Formula & Symmetry & System & Theory & Result & expt. \\
\hline
Nb3VMo4 & P4/mmm & - & HSE & mean density of states in a window of roughly ±0.2 eV centred on E$_F$ 0.552 states/eV per atom & - \\
orthorhombic As3 Ga3 In1 P1 & Pmm2, No. 25 & - & vdW-DF3-opt1 & volume per atom 23.5 Å³/atom & - \\
half-Heusler TiIrSb & F-43m & -2.4% uniaxial strain along [110] & DD-RSH-CAM & theoretical min. direct gap 2.281 eV & unstrained TiIrSb (F-43m): smallest direct gap 2.4 eV (powder, diffuse reflectance) \\
LuCu4In & F-43m & - & HISS & mean density of states in a window of roughly ±0.2 eV centred on E$_F$ 0.080 states/eV per atom & - \\
hexagonal NbIrCo intermetallic & P6$_3$/mmc, No. 194 & [11-20] axis strained by +3.6%, remaining dimensions unchanged & PET-OMat-S (machine-learned potential) & softest optical mode frequency at q = 0 (negative if unstable) 71.60 cm-1 & - \\
Zn2SiO4 & I-42m & at 6 GPa & r²SCAN & volume change -4.786 % & - \\
La6TeS12 & R-3 & - & PET-OMat-S (machine-learned potential) & softest optical mode frequency at q = 0 (negative if unstable) 55.83 cm-1 & - \\
orthorhombic Al1 Na1 Po1 Te1 & Ima2, No. 46 & - & GGA-PBEsol & formation energy per atom -0.54 eV/atom & - \\
rhombohedral As1 Ga5 P1 Sb3 & R3m, No. 160 & (10-10) biaxial strain, ε = -1.6% & HSE & E$_{strained}$ − E$_{unstrained}$ 5.931 meV atom⁻¹; average in-plane stress (tensile positive) -2.314 GPa & - \\
rhombohedral C2 Mg1 Mn1 O6 & R-3, No. 148 & - & r²SCAN & softest optical mode frequency at q = 0 (negative if unstable) 177.6 cm-1 & - \\
trigonal Ga1 Ge1 I1 O6 & P312, No. 149 & - & r²SCAN & volume per atom 12.4 Å³/atom & - \\
orthorhombic titanium indium nitride (Ti$_3$InN) & Pmmm, No. 47 & same cell size and shape as Zr$_3$InN & DFT-LDA & mean density of states in a window of roughly ±0.2 eV centred on E$_F$ 0.888 states/eV per atom & - \\